At the r²SCAN+rVV10 level, PbS₂O₈ (No. 12) shows a volume of 13.0 Å³/atom.
According to SevenNet-0 (machine-learned potential), Ta3CoNi2Si3 (P3m1) has a volume of 15.0 Å³/atom.
At the hybrid DFT (HSE06) level, K₄NiPdTe₄ (No. 12) shows a volume of 32.3 Å³/atom.
In the lab, unstrained WC (P-6m2) shows a volume of 10.38 Å³/atom (diffraction). At the DFT (r2SCAN) level, hexagonal WC (P-6m2) (-1.5% biaxial strain in the (11-20) plane) shows a volume of 10.2 Å³/atom.
According to PBEsol+SOC, Ta₃Cu (No. 65) (pressure: 8 GPa) has a volume of 15.6 Å³/atom.
At the CHGNet 0.3.0 (machine-learned potential) level, LaAu₆Si₂ (No. 123) (+0.8% (001) biaxial strain) shows a volume of 19.3 Å³/atom.
At the CHGNet 0.3.0 (machine-learned potential) level, CrBi₄Te₇ (No. 12) (-1.6% (010) biaxial strain) shows a volume of 32.5 Å³/atom.
According to DFT-PBEsol, HfTi₂Ga₄ (No. 71) (pressure: 16 GPa) has a volume of 14.5 Å³/atom.